First-principles data

Within GGA-PBEsol, Mg3Se2S (space group Pm, monoclinic) is found to have a volume of 24.9 Å³/atom. Within r2SCAN+rVV10, Sn2NbSe3Te3 (space group P3m1, trigonal) is found to have a volume of 27.9 Å³/atom. Within PET-MAD-S 1.6 (machine-learned potential), Ti2NbN3 (space group Immm, orthorhombic) ((010)-plane biaxial strain: -2%) is found to have a volume of 9.6 Å³/atom. Within LDA, Cs2RbAgF6 (space group Fm-3m, cubic) is found to have a volume of 18.9 Å³/atom. Measurements on NbIr (P4/mmm) find a volume of 15.65 Å³/atom (diffraction). Within PET-OMAD-S (machine-learned potential), L10 NbIr is found to have a volume of 15.6 Å³/atom. C2HCl5 (space group Pnma) was studied in MACE-MPA-0+D3(BJ) (machine-learned potential), where its volume equals 21.7 Å³/atom. CuGaSeS (space group P-4, tetragonal) was studied in r²SCAN, where its volume equals 20.2 Å³/atom. Within Stillinger-Weber (force field), HgZnSe2 (space group Cm, monoclinic) (Pm configuration, 50% heteroatomic pairs) is found to have a volume of 25.3 Å³/atom. HfZr4Hg (space group P4/mmm, tetragonal) was studied in r²SCAN, where its volume equals 22.5 Å³/atom. Measurements on MgWO4 (P2/c) find a volume of 10.98 Å³/atom (diffraction). Within GGA-PBEsol, wolframite-type MgWO4 (space group P2/c) is found to have a volume of 11.0 Å³/atom. Pb3SeTe2 (space group Cmmm, orthorhombic) was studied in PET-OMat-S (machine-learned potential), where its volume equals 30.6 Å³/atom. Within r2SCAN+D3(BJ), Ti4S5Te3 (space group P3m1, trigonal) is found to have a volume of 22.3 Å³/atom. HfTiCu (space group P4/nmm) (+1.5% biaxial strain in the (110) plane) was studied in r²SCAN, where its volume equals 17.1 Å³/atom. Within HSE, Sc6CN2 (space group C2/m) is found to have a volume of 16.4 Å³/atom. MgZrCd (space group P4/nmm) was studied in LDA, where its volume equals 20.4 Å³/atom. TlVN2 (space group Fd-3m) was studied in PET-MAD-S 1.6 (machine-learned potential), where its volume equals 17.3 Å³/atom. Within r2SCAN+D3(BJ), Ta2GaSe2 (space group R-3m, rhombohedral) ((0001)-plane biaxial strain: +1.5%) is found to have a volume of 19.8 Å³/atom. Ta3WTi2C6 (space group P-3m1, trigonal) (-0.5% [11-20] uniaxial strain) was studied in HSE, where its volume equals 10.5 Å³/atom. Within PET-MAD-S 1.6 (machine-learned potential), Ag2CdSnS2Se2 (space group Fmm2, orthorhombic) is found to have a volume of 26.2 Å³/atom. Cd5HgSe4Te2 (space group P3m1, trigonal) was studied in PET-OMat-S+D3(BJ) (machine-learned potential), where its volume equals 30.8 Å³/atom. ScBN2 (space group P21/m, monoclinic) was studied in r2SCAN+D3(BJ), where its volume equals 9.8 Å³/atom. Within r2SCAN+D3(BJ), Lu2S3 (space group Pnma) is found to have a volume of 20.1 Å³/atom. Experimentally, NpOI (P4/nmm) has a volume of 25.14 Å³/atom (diffraction). Within rVV10, NpOI (space group P4/nmm) is found to have a volume of 25.0 Å³/atom. Within CHGNet 0.3.0+D3(BJ) (machine-learned potential), CdGa4As4Se (space group R3m, rhombohedral) is found to have a volume of 23.5 Å³/atom.